formula & space group & case & measured & functional & result \\
\hline
C4 Hf1 Mg1 Os2 & P4mm & - & - & PET-OMat-S (machine-learned potential) & C44 30.53 GPa \\
Cd1 Se1 Sn1 Te1 & R3m & - & - & PET-OMAD-S (machine-learned potential) & C44 21.05 GPa; Voigt-Reuss-Hill Poisson ratio ν$_{VRH}$ 0.360; longitudinal wave speed c$_L$ in a polycrystal 3.267 km/s; polycrystalline transverse sound velocity 1.527 km/s; Debye temperature from elastic constants 171.6 K \\
N3 Sc2 Y1 & I4/mmm & in the Sc$_2$InN$_3$ lattice & - & PET-OMat-S (machine-learned potential) & C44 142.5 GPa; Voigt-Reuss-Hill Poisson ratio ν$_{VRH}$ 0.212; longitudinal wave speed c$_L$ in a polycrystal 9.062 km/s; polycrystalline transverse sound velocity 5.477 km/s; Debye temperature from elastic constants 786.1 K \\
In1 Lu2 N4 Sc1 & I$\bar{4}$m2 & - & - & PET-MAD-S 1.6+D3(BJ) (machine-learned potential) & C44 142.3 GPa; Voigt-Reuss-Hill Poisson ratio ν$_{VRH}$ 0.195; longitudinal wave speed c$_L$ in a polycrystal 6.238 km/s; polycrystalline transverse sound velocity 3.840 km/s; Debye temperature from elastic constants 544.6 K \\
fcc gold & - & - & C44 42 GPa (fcc, 298 K), Poisson's ratio 0.42, longitudinal speed of sound 3280 m/s, transverse speed of sound 1200 m/s (293 K, hard-drawn), Debye temperature 165 K (compiled low-temperature limit) & DFT-PBEsol & C44 38.04 GPa; Voigt-Reuss-Hill Poisson ratio ν$_{VRH}$ 0.430; longitudinal wave speed c$_L$ in a polycrystal 3.320 km/s; polycrystalline transverse sound velocity 1.161 km/s; Debye temperature from elastic constants 152.0 K \\
copper (Cu) & Fm$\bar{3}$m & - & C44 75.8 GPa (fcc, single crystal, 298 K), Poisson's ratio 0.33 (fcc, polycrystal), longitudinal speed of sound 4760 m/s (fcc), transverse speed of sound 2.27 km/s (298 K), Debye temperature 315 K (fcc) & DFT (r2SCAN) & C44 92.19 GPa; Voigt-Reuss-Hill Poisson ratio ν$_{VRH}$ 0.343; longitudinal wave speed c$_L$ in a polycrystal 5.112 km/s; polycrystalline transverse sound velocity 2.498 km/s; Debye temperature from elastic constants 370.5 K \\
As7 Ga1 In6 & R3m & - & - & SevenNet-0 (machine-learned potential) & C44 15.84 GPa; Voigt-Reuss-Hill Poisson ratio ν$_{VRH}$ 0.317; H$_V$ (empirical estimate) 2.674 GPa; longitudinal wave speed c$_L$ in a polycrystal 3.538 km/s; polycrystalline transverse sound velocity 1.831 km/s; Debye temperature from elastic constants 199.1 K \\
Ge1 Si6 Sn5 & P3m1 & - & - & PET-OMat-S+D3(BJ) (machine-learned potential) & C44 28.07 GPa; Voigt-Reuss-Hill Poisson ratio ν$_{VRH}$ 0.208; H$_V$ (empirical estimate) 5.188 GPa; longitudinal wave speed c$_L$ in a polycrystal 4.601 km/s; polycrystalline transverse sound velocity 2.793 km/s; Debye temperature from elastic constants 309.2 K \\
Hg3 Se2 Te3 Zn2 & R3m & - & - & Stillinger-Weber (force field) & C44 17.83 GPa \\
C1 Ge3 & P6$_3$mc & - & - & PET-OMat-S (machine-learned potential) & C44 42.11 GPa; Voigt-Reuss-Hill Poisson ratio ν$_{VRH}$ 0.281; H$_V$ (empirical estimate) 6.361 GPa; longitudinal wave speed c$_L$ in a polycrystal 5.047 km/s; polycrystalline transverse sound velocity 2.787 km/s; Debye temperature from elastic constants 355.5 K \\
As2 Ga1 In1 & P3m1 & - & - & PET-OMAD-S (machine-learned potential) & C44 25.16 GPa; Voigt-Reuss-Hill Poisson ratio ν$_{VRH}$ 0.285; H$_V$ (empirical estimate) 4.399 GPa; longitudinal wave speed c$_L$ in a polycrystal 4.221 km/s; polycrystalline transverse sound velocity 2.314 km/s; Debye temperature from elastic constants 260.9 K \\
Sn2GeSeTe2 & P-3m1 & - & - & PET-OMat-S (machine-learned potential) & C44 40.85 GPa; Voigt-Reuss-Hill Poisson ratio ν$_{VRH}$ 0.266; longitudinal wave speed c$_L$ in a polycrystal 3.479 km/s; polycrystalline transverse sound velocity 1.964 km/s; Debye temperature from elastic constants 211.3 K \\